Compound  Symmetry  System  Functional  Remark  Computed band gap [eV]  expt.
cadmium(II) selenide  No. 166  at the lattice parameters of CdTe  HSE06+D3  -  1.45  unstrained CdSe (hexagonal, P63mc): band gap 1.74 eV
Cd4HgS4Te  No. 8  +0.8% isotropic strain within the (001) plane  HSE  -  1.04  -
intermetallic Zr8Co3Cu  No. 21  +0.5% isotropic strain within the (010) plane  vdW-DF2  -  0.00  -
intermetallic Ti3Ni4  No. 139  -  DFT-LDA  -  0.00  -
AgSbS2  I41/amd  -  r²SCAN  -  0.00  AgSbS2 (miargyrite, monoclinic, Cc): band gap 1.72 eV (powder, diffuse reflectance spectroscopy)
BaPb2Te3 (barium lead telluride)  No. 164  -  HSE  -  1.79  -
intermetallic PtCo3Al4  No. 123  -  WC  -  0.00  -
C5H10N2NiO8  No. 2  at 4 GPa  rVV10  doubtful: the cell isn't fully relaxed  1.83  -
Mo4AuGeC2  No. 187  -1.6% strain applied along the [11-20] axis  HSE  -  0.00  -
MoSi3C4  No. 42  atomic ordering with Amm2 symmetry  GGA-PBEsol  doubtful: it relaxed to a cell whose proportions differ from the given one's by over 8%  0.00  -
Pd3SeS5  R3  +2% biaxial strain in the (0001) plane  HSE06+D3(BJ)  -  0.00  -
ScCsSe2O8  No. 164  -  HSE  -  5.98  -
SnGe11Si2  No. 160  at 6 GPa  r²SCAN  doubtful: the gap is so narrow that the bands may be crossed or inverted  0.11  -
Mg2Hg3SSe4  No. 160  -  HSE12s  -  0.85  -
La6YSe8 (lanthanum yttrium selenide)  No. 225  -  r²SCAN  -  0.00  -
V4CrCN4  No. 107  at the lattice parameters of Ti4CrCN4  PBEsol+DMFT  -  0.00  -
In2Ga2STe5  No. 8  -  mBEEF  -  0.38  -
Ca2SO  Pmma  -  HSE  -  2.05  -
CuAu-ordered copper thiogallate  -  -  r2SCAN+SOC  -  0.88  CuGaS2 (I-42d): band gap 2.4 eV
HfTi2PdNi3P4  No. 6  +2% isotropic strain within the (001) plane  r²SCAN  -  0.00  -
L12 HfIr3  -  at 2 GPa  HSE  -  0.00  -
Pb3Be3S2Se4  Cm  -  rMS-RPBEl  -  1.25  -
GaLuO3 (gallium lutetium oxide)  No. 63  -  AM05  -  3.25  -
Ti2Ag5  I4/mmm  +1.5% uniaxial strain along [100]  BEEF-vdW  -  0.00  -
PbMg2Se2Te  Immm  +2.25% uniaxial strain along [001], other dimensions held  B3PW91  -  1.44  -
cadmium metastannate  No. 148  at the lattice parameters of MgSnO3  HSE  -  3.63  unstrained CdSnO3 (ilmenite, R-3): band gap 3.07 eV
Ga4Al4P5As3  No. 25  -  PBE0  -  2.73  -
SrCo2NiF8 (strontium cobalt nickel fluoride)  No. 10  -  HISS  not the ground state  6.25  -
In3Al5As3Sb5  R3m  on the lattice of Ga3Al5As3Sb5  rVV10  -  0.00  -
HfNi2Zn  P4/mmm  -  GGA-PBEsol  -  0.00  -
1T-vanadium(IV) sulfide  -  at 3 GPa  r²SCAN  -  0.00  -
BaAl4O7 (barium aluminum oxide)  No. 15  -  HSE  -  5.44  -